compound & space group & case & method & remark & result & observed \\
\hline
cubic K$_{2}$SnBr$_{6}$ & - & (001) plane strained biaxially by +1.6% & DFT (PBEsol) & doubtful & hole effective mass m$_{h}$* harmonically averaged over directions 1.030 m_e & - \\
MnFePt$_{2}$ & P4/mmm & lattice fixed to that of MnFeNi$_{2}$ & DFT (PBEsol) & - & average nearest-neighbour interatomic distance 2.466 angstrom; average of the 12 shortest interatomic distances from the Pt site 2.476 angstrom & - \\
CuAu-I ordered Ga$_{0.5}$In$_{0.5}$As & P$\bar{4}$m2 & (001) plane strained biaxially by -0.5% & DFT (PBEsol) & - & a-axis length 4.127 angstrom; unit cell dimension c 5.932 angstrom; density 5.494 g/cc; average nearest-neighbour interatomic distance 2.509 angstrom; smallest first-neighbour distance of arsenic 2.475 angstrom; maximum first-shell As–neighbour separation r$_{max}$ 2.611 angstrom & - \\
ZrTi2O & Cmmm & +1.8% shear strain between [001] and [100] & DFT (PBE) & - & average nearest-neighbour interatomic distance 2.240 angstrom; smallest first-neighbour distance of titanium 2.085 angstrom; maximum first-shell Ti–neighbour separation r$_{max}$ 2.099 angstrom & - \\
ordered SrHf$_{0.5}$Zr$_{0.5}$O$_{3}$ & P4/mcc & - & DFT (PBEsol) & - & E$_{form}$ -3.46 eV per atom & - \\
NaPF4 & Cmcm & - & DFT (PBEsol) & - & hole effective mass m$_{h}$* harmonically averaged over directions 2.525 m_e & - \\
hcp Pt & P63/mmc & - & PBEsol+SOC & - & electronic density of states near the Fermi level (within about 0.2 eV) 1.667 states/eV per atom; Fermi-surface average of v$_{F}$ 3.393 10⁵ m/s & - \\
ordered In$_{0.5}$Sc$_{0.5}$N & P3m1 & - & PBE0 & - & calculated bandgap energy 3.20 eV & - \\
ordered InTa$_{0.5}$Nb$_{0.5}$P$_{2}$I$_{2}$ & - & freestanding sheet, lattice fixed to that of In$_{2}$TaNbP$_{4}$Br$_{4}$ & DFT (PBE) & - & average nearest-neighbour interatomic distance 2.606 angstrom; distance between the outermost atomic planes 3.401 angstrom; average I-site bond length (first coordination sphere) 3.033 angstrom & - \\
Co2PtNiSi4 & Pm & - & DFT (PBEsol) & - & cell volume per atom 12.4 Å3/atom & - \\
NaAuO & Cmme & - & DFT (PBEsol) & - & modulus of rigidity (Hill average) 6.49 GPa; E$_{VRH}$ 18.62 GPa; Poisson's ratio from the Hill-averaged bulk and shear moduli 0.435; polycrystalline longitudinal elastic wave velocity v$_{l}$ 2.817 km s⁻¹; isotropic aggregate V$_{S}$ 0.958 km s⁻¹ & - \\
CuCoPtNi & Pmmm & (100) plane strained biaxially by -1.5% & PET-OMat-S (machine-learned potential) & - & elastic strain energy 3.788 meV/atom; average in-plane normal stress (+ tensile, − compressive) -3.337 GPa & - \\
GeSe & - & freestanding sheet & PW91 & - & IP 4.75 eV & - \\
SrPbHfTiO$_{6}$ & I$\bar{4}$ & (100) plane strained biaxially by +1% & MACE-MPA-0 (machine-learned potential) & - & elastic strain energy 1.704 meV/atom; average in-plane normal stress (+ tensile, − compressive) 1.915 GPa & - \\
LuFePt & Imma & - & DFT (PBE) & - & E$_{form}$ -0.74 eV per atom & - \\
Sn3N4 & I-43d & - & DFT (PBE) & doubtful: the gap is so narrow that the bands may be inverted & m$_{e}$* 0.13 m_e & - \\
ordered Ga$_{0.5}$In$_{0.5}$Sb & Cm & - & PET-MAD-S 1.6 (machine-learned potential) & - & modulus of rigidity (Hill average) 23.49 GPa; E$_{VRH}$ 60.45 GPa & - \\
cubic Na3SbSe4 & I-43m & -1.2% biaxial strain in the (001) plane & DFT (PBEsol) & - & elastic strain energy 0.877 meV/atom; average in-plane normal stress (+ tensile, − compressive) -0.448 GPa & - \\
ordered CdS$_{0.75}$Se$_{0.25}$ & R3m & (0001) plane strained biaxially by +2% & Stillinger-Weber (force field) & - & cell volume per atom 26.3 Å3/atom & - \\
ordered InP$_{0.75}$As$_{0.25}$ & Amm2 & - & r2SCAN meta-GGA & - & hole effective mass m$_{h}$* harmonically averaged over directions 0.131 m_e & - \\
NiSi$_{2}$ & Fm$\bar{3}$m & (111) plane strained biaxially by +1% & DFT (PBE) & - & cell volume per atom 13.6 Å3/atom & unstrained NiSi2 (Fm-3m): volume 13.17 Å³/atom (diffraction) \\
Ga4Sb3P & P-43m & - & DFT-LDA & - & E$_{form}$ -0.15 eV per atom & - \\
Y$_{2}$MnSe$_{4}$ & Fd$\bar{3}$m & lattice fixed to that of Y$_{2}$ZnSe$_{4}$ & DFT (PBE) & - & magnetic moment per atom 0.71 Bohr magnetons per atom & - \\
Bi2SSeTe & R3m & - & PET-MAD-S 1.6+D3(BJ) (machine-learned potential) & - & c$_{44}$ 21.94 GPa & - \\
ScGaAlN3 & P3m1 & - & DFT (PBEsol) & - & m$_{e}$* 0.46 m_e & - \\
Ga4PAs3 & R3m & - & MACE-MPA-0 (machine-learned potential) & - & cell volume per atom 22.9 Å3/atom & - \\
β-Si$_{3}$N$_{4}$ & - & - & BLYP & - & ⟨ε$_{∞}$⟩ 4.140 & electronic permittivity 4 \\
GeSiC2 & P-6m2 & - & PBEsol+D3(BJ)-ATM & - & minimum optical phonon frequency ω$_{min}$ at the Γ point (imaginary modes negative) 52.25 cm-1; ⟨ε$_{∞}$⟩ 9.931; directionally averaged long-wavelength refractive index 3.151 & - \\
ordered Zr$_{0.5}$Ti$_{0.5}$Si$_{2}$ & Amm2 & +1% strain applied along the [010] axis & r2SCAN meta-GGA & - & N(E$_{F}$) 0.190 states/eV per atom & - \\
VSnS$_{2}$Se$_{2}$ & - & freestanding sheet & DFT (PBE) & - & magnetic moment per atom 0.14 Bohr magnetons per atom & - \\
2H-WTe$_{2}$ & - & (0001) plane strained biaxially by +2.4% & rev-vdW-DF2 & - & average in-plane normal stress (+ tensile, − compressive) 3.400 GPa & - \\
ordered Mg$_{0.75}$Zn$_{0.25}$O & Pm$\bar{3}$m & - & optB88-vdW & - & modulus of rigidity (Hill average) 110.2 GPa; E$_{VRH}$ 266.0 GPa; relative total energy (R$\bar{3}$m phase taken as zero) -6.18 meV/atom; Poisson's ratio from the Hill-averaged bulk and shear moduli 0.207; polycrystalline longitudinal elastic wave velocity v$_{l}$ 8.328 km s⁻¹ & - \\